First-principles data

## In₂AlP₃ (indium aluminum phosphide) in I4̄m2
DFT (PBE) results
electron effective mass: 0.10 m0

## rutile GeO2 in P42/mnm, +0.75% uniaxial strain along [001]
DFT (PBEsol) results
average transverse strain: -0.268 %

## VN in P63/mmc, on the lattice of MoN
DFT (PBE) results
average nearest-neighbour interatomic distance: 2.176 Å
average V-site bond length (6 nearest neighbors): 2.176 Å

## LiNi₂S₄ (lithium nickel sulfide) in Fd3̄m
DFT (PBE) results
ρ: 3.650 g/cc
average nearest-neighbour interatomic distance: 2.302 Å
cell parameter a: 9.723 Å
average Ni-site bond length (6 nearest neighbors): 2.292 Å

## ordered Al₀.₅Ga₀.₅As in P4/mmm
PBE+D3 results
mean atomic volume: 18.8 A^3/atom

## pyrite-type SnO₂
MACE-MPA-0 (machine-learned potential) results
mean atomic volume: 11.4 A^3/atom
lab value: SnO2 (P42/mnm): volume = 11.91 Å³/atom (diffraction)

## D03 Fe3Ga in Fm-3m
DFT (PBE) results
mean atomic volume: 11.9 A^3/atom
lab value: Fe3Ga (Pm-3m): volume = 12.67 Å³/atom (diffraction)

## ordered Ta₀.₅Nb₀.₅C in Imm2
r2SCAN meta-GGA results
mean atomic volume: 11.6 A^3/atom